DFT results

When K2SrV4O12 (P4/nbm) is measured, the volume is 16.75 Å³/atom (diffraction). When K2SrV4O12 (space group P4/nbm) is calculated with r2SCAN+U, the volume per atom is 17 Å³ per atom.
We ran r2SCAN on the V(Fe)⁰ defect in CuPd6Fe2 (space group Fmmm, orthorhombic) and found that its M_tot(with vacancy) − M_tot(pristine) is -3.64 μ_B.